{"formula": "Nb2NiOs5", "sg": "P4/mmm, No. 123", "xc": "r²SCAN", "volume [A^3/atom]": 14}
{"formula": "F4IKO", "sg": "P2_1/m, No. 11", "xc": "r²SCAN", "volume [A^3/atom]": 20}
{"formula": "O6PaTiU", "sg": "P-1, No. 2", "xc": "r²SCAN", "volume [A^3/atom]": 13}
{"formula": "AlAuLa", "sg": "Imm2, No. 44", "xc": "r²SCAN", "volume [A^3/atom]": 24}
{"formula": "calcite-type BFeO3", "xc": "GGA-PBE", "volume [A^3/atom]": 9, "experiment": "volume 8.95 Å³/atom (diffraction)"}
{"formula": "Ge2LiNi", "sg": "Cmcm, No. 63", "xc": "GGA-PBE", "volume [A^3/atom]": 15}
{"formula": "O4TaV", "sg": "I4_1md, No. 109", "xc": "GGA-PBE", "volume [A^3/atom]": 11}
{"formula": "AuCuS4", "sg": "P2_1/m, No. 11", "xc": "r2SCAN+rVV10", "volume [A^3/atom]": 19}
{"formula": "GdI5Zn", "sg": "C2/c, No. 15", "xc": "r²SCAN", "volume [A^3/atom]": 45}
{"formula": "TlPbI3", "sg": "R-3", "xc": "r²SCAN", "volume [A^3/atom]": 47, "experiment": "TlPbI3 (Cmcm): volume 40.81 Å³/atom (diffraction)"}
{"formula": "F6MoNaNi", "sg": "R3, No. 146", "xc": "r2SCAN+U", "volume [A^3/atom]": 13}
{"formula": "LiScNiGe", "sg": "F-43m", "xc": "GGA-PBE", "volume [A^3/atom]": 14}
{"formula": "AlF7ScTl", "sg": "Pm, No. 6", "xc": "r2SCAN+rVV10", "volume [A^3/atom]": 14}
{"formula": "CuNi7Mn2O10", "sg": "C2/m", "xc": "r2SCAN+U", "volume [A^3/atom]": 10}
{"formula": "Mn4O12PbSr3", "sg": "Im-3m, No. 229", "xc": "r2SCAN+U", "volume [A^3/atom]": 11}
{"formula": "CaU2O6", "sg": "Immm", "xc": "r²SCAN", "volume [A^3/atom]": 13}
{"formula": "Ba2US6", "sg": "P42/nmc", "xc": "GGA-PBE", "volume [A^3/atom]": 26, "experiment": "volume 25.62 Å³/atom (100 K, diffraction)"}
{"formula": "Al6CoNd2", "sg": "Fm-3m, No. 225", "xc": "GGA-PBE", "volume [A^3/atom]": 19}
{"formula": "GeLi8Mg", "sg": "P4/m, No. 83", "xc": "GGA-PBE", "volume [A^3/atom]": 18}
{"formula": "Si3O4F4", "sg": "P212121", "xc": "r²SCAN", "volume [A^3/atom]": 15}
{"formula": "Al3MoO6", "sg": "Pna2_1, No. 33", "xc": "r2SCAN+U", "volume [A^3/atom]": 10}
{"formula": "AsLiSm", "sg": "P4/nmm, No. 129", "xc": "GGA-PBE", "volume [A^3/atom]": 21}
{"formula": "CoO6V2", "sg": "P4_2/mnm, No. 136", "xc": "r²SCAN", "volume [A^3/atom]": 9, "experiment": "CoO6V2 (C2): volume 11.12 Å³/atom (diffraction)"}
{"formula": "BaCu2Ge2", "sg": "I4/mmm, No. 139", "xc": "r²SCAN", "volume [A^3/atom]": 20}
{"formula": "EuNO2V", "sg": "P4/mmm, No. 123", "xc": "r²SCAN", "volume [A^3/atom]": 11}
{"formula": "Fe2NiRh", "sg": "Pm-3m, No. 221", "xc": "r²SCAN", "volume [A^3/atom]": 12}
{"formula": "Ba2I4Pd", "sg": "P4/mmm, No. 123", "xc": "r2SCAN+rVV10", "volume [A^3/atom]": 39}
{"formula": "As2Be5Se2", "sg": "P-4m2, No. 115", "xc": "r²SCAN", "volume [A^3/atom]": 16}
{"formula": "CrV12", "sg": "I4/m, No. 87", "xc": "GGA-PBE", "volume [A^3/atom]": 13}
{"formula": "Br3RbTl", "sg": "C2/m, No. 12", "xc": "r2SCAN+rVV10", "volume [A^3/atom]": 33}
{"formula": "InAsO3", "sg": "R3m", "xc": "r²SCAN", "volume [A^3/atom]": 16}
{"formula": "Co3CrH4O8", "sg": "P-1, No. 2", "xc": "r2SCAN+rVV10", "volume [A^3/atom]": 7}